## In2AsP [P3m1], (11-20) surface, 8.4 Å film
BLYP results
computed band gap: 1.19 eV

## cesium hexafluoroarsenate [R-3]
HSE06@PBE results
computed band gap: 8.22 eV

## TiSiO4 [Pmn21]
LDA results
computed band gap: 1.59 eV

## indium(III) arsenide(001) surface [Pa-3], film 11.1 angstroms in thickness
HSE06 results
computed band gap: 0.87 eV
expt.: bulk InAs (zinc blende, F-43m): band gap 0.36 eV

## Nb$_{2}$OSi [C2]
PBE results
computed band gap: 0.00 eV

## Sb$_{3}$GaSe$_{2}$S$_{2}$Te$_{2}$ [Cm]
r²SCAN+D3(BJ) results
computed band gap: 0.53 eV

## LaNiSi2 [Cmcm], (001) surface, 4.1 Å film
r2SCAN results
computed band gap: 0.00 eV

## AlTaO4 [I-4m2]
LDA results
computed band gap: 2.23 eV

## GeBi2Te4 [R3m], sheet, 1 layer
HSE06 results
remark: doubtful: the step to a band edge, which was taken from another method's bands, may not hold here
computed band gap: 0.64 eV
expt.: bulk GeBi2Te4 (R-3m): band gap 0.2 eV

## CaHgF$_{4}$(100) surface [Cmmm], film 10.9 angstroms in thickness
HSE06@PBE results
computed band gap: 3.86 eV

## CaCdZnSb$_{2}$(11-20) surface [P3m1], film 4.5 angstroms in thickness
PBEsol results
computed band gap: 1.33 eV

## Mg₄SSeTe₂ [Pmm2, #25]
HSE03 results
computed band gap: 2.45 eV

## rock-salt tantalum monocarbide
vdW-DF-cx results
computed band gap: 0.00 eV

## aluminum oxide(010) surface [Pnnm], film 9.7 angstroms in thickness
HSE06@PBE results
computed band gap: 4.91 eV
expt.: bulk Al2O3 (phase not stated): band gap 8.8 eV (direct)

## molybdenum ditelluride, 2D sheet
PBEsol results
computed band gap: 1.21 eV

## hafnium orthosilicate(010) surface [Cmmm], film 13.1 angstroms in thickness
HSE06@PBE results
computed band gap: 3.49 eV
expt.: bulk HfSiO4 (amorphous): band gap 6.0 eV